Computed values

1. Nb2Pd9Bi (space group P4/mmm), scandium dopant on a niobium site, 1-in-4 replacement: r2SCAN+SOC DOS within ~0.4 eV of EF 0.493 states/eV per atom
2. ScAlSe2Te (space group Imm2): MACE-MPA-0 (machine-learned potential) volume 26.1 Å³/atom
3. La2ZnO4 (space group P-1), selenium dopant on an oxygen site (site 4 of 4), 1-in-16 replacement: HSE06 average distance from the dopant site to its nearest neighbor 2.268 Å, volume change per atom 3.265 %
4. Cr5Fe3 (space group Cmmm), (010) surface, 5.9-Å-thick slab: PBEsol (remark: doubtful) DOS within ~0.2 eV of EF 1.060 states/eV per atom, spin polarization around the Fermi energy -3.61 %, largest local magnetic moment (spin contribution) 2.661 Bohr magnetons
5. K2BaMo2O8 (space group R-3m): AM05 calculated max. energy gap near EF 4.348 eV, calculated energy gap between occupied and unoccupied states 4.348 eV
6. In2MnTeO8 (space group Cmmm), magnesium dopant on an indium site, 1-in-4 replacement: r²SCAN calculated max. energy gap near EF 0.950 eV, calculated energy gap between occupied and unoccupied states 0.000 eV
7. GaAl4N2As3 (space group R3m), (11-20) surface, 3.7-Å-thick slab: r²SCAN (remark: doubtful: the cells may differ in a second way, such as a distortion that only some of them made, so their differences needn't come from the stated change) EA 3.49 eV
8. Pb2HfZr5O14 (space group Pm): LAK (remark: doubtful: it includes the strain energy of another functional's geometry) formation energy per atom -3.38 eV/atom
9. Ca3YNi8 (space group Cm), neutral Y-on-Ca antisite (next to 3 Ca, 12 Ni and 1 Y), 36-atom cell: r²SCAN DOS within ~0.4 eV of EF 0.809 states/eV per atom
10. MgMnAu2, (110) surface slab, around 9 angstroms thick, outermost magnesium swapped out for cadmium: N12 DOS within ~0.2 eV of EF 0.571 states/eV per atom, largest local magnetic moment (spin contribution) 3.798 Bohr magnetons
11. Fe10GaSn5 (space group Immm): PBEsol+DMFT largest local d moment surviving at long times in the paramagnet 2.311 Bohr magnetons, highest instantaneous on-site magnetic moment of the d electrons 2.568 Bohr magnetons
12. Na4Y2ScInSe8 (space group C2/m): HSE06 formation energy per atom -1.64 eV/atom
13. YNpSb2 (space group P4/mmm), (110) surface, 6.1 Å film: LDA (remark: doubtful: it includes the strain energy of another functional's geometry) specific surface energy 0.80 J m-2
14. zirconium diselenide (ZrSe2) (space group Fd-3m): r2SCANh calculated band gap Eg 0.79 eV; vs measured: ZrSe2 (P-3m1): optical gap = 1.2 eV (nominal composition, actually Se-deficient, optical measurements)
15. LiSrAs (space group Pnma): HSE06 lattice constant a 7.625 Å, b 4.508 Å, c-axis lattice parameter 8.077 Å, ρ 4.055 g/cm^3, average distance from each atom to its closest neighbor 2.833 Å, shortest interatomic distance 2.674 Å; vs measured: a = 7.646, b = 4.516, c = 8.04 Å (295 K, diffraction, on the paper's own axes)
16. CrWCN (space group P3m1), oxygen dopant on a nitrogen site, 1-in-9 replacement: r²SCAN (remark: doubtful: the cells may be in different spin or electronic states, so their differences needn't come from the stated change) energy of substitution -2.35 eV
17. ZrNbFe3Co (space group R3m): PBEsol (remark: not the ground state; doubtful) largest local magnetic moment (spin contribution) 1.011 Bohr magnetons, ΔH_mix relative to ZrNbCo4 (F-43m) and ZrNbFe4 (F-43m) 0.334 meV atom⁻¹
18. Ta2NbW3 (space group Cmmm): r2SCAN+D3(BJ) (remark: doubtful: it includes the strain energy of another functional's geometry) formation energy per atom -0.08 eV/atom
19. Y5P4S (space group I4/m), (110) surface, 12.5-Å-thick slab: HSE06 DOS within ~0.2 eV of EF 0.163 states/eV per atom
20. La8GeTe4S3 (space group R-3m), neutral interstitial tellurium, 32 atoms/cell: r²SCAN DOS within ~0.4 eV of EF 0.410 states/eV per atom
21. Ta8Nb3 (space group C2/m): PBEsol compression modulus 201 GPa
22. Ir4Ru5 (space group I4/mmm): vdW-DF2 DOS within ~0.4 eV of EF 0.932 states/eV per atom
23. Ti3W4 (space group R-3m): EAM (force field) softest optical mode frequency at q = 0 (negative if unstable) 125.1 cm^-1
24. TiNb4Ge3 (space group I4/mcm): vdW-DF3-opt2 (remark: doubtful: it includes the strain energy of another functional's geometry) formation energy per atom -0.55 eV/atom
25. TaPtSe5 (space group Cmcm), 2D form, layer count 2: r²SCAN (remark: doubtful) electron work function 5.58 eV
26. Mo2S2SeTe (space group Cm), 2D form, layer count 2: r2SCAN+D3(BJ) cleavage energy Ecl 0.45 J m-2
27. Ga2AsSb (space group P21), neutral Ga vacancy (next to 3 As, 2 Ga and 1 Sb), 32-atom cell, from the pure elements: PBEsol ΔEf 0.57 eV
28. HgMnO3 (space group R-3), neutral O vacancy, 40-atom cell, from the pure elements: r2SCAN+rVV10 ΔEf 2.29 eV
29. MgFeIr2 (space group Fm-3m): PBEsol lattice constant a 6.032 Å, ρ 14.06 g/cm^3, average distance from each atom to its closest neighbor 2.612 Å, shortest interatomic distance 2.612 Å
30. SrRuGe3 (space group P63/mmc): PBEsol compression modulus 102 GPa
31. InNbO4 (space group P2/c), Pd substituting for In, 1 in 4: HSE12 calculated max. energy gap near EF 2.192 eV, calculated energy gap between occupied and unoccupied states 2.192 eV, net spin magnetisation per cell 1 Bohr magnetons, largest local magnetic moment (spin contribution) 0.649 Bohr magnetons
32. ordered Ga0.5In0.5As (space group Pmc21): PET-OMat-S (machine-learned potential) formation energy per atom -0.27 eV/atom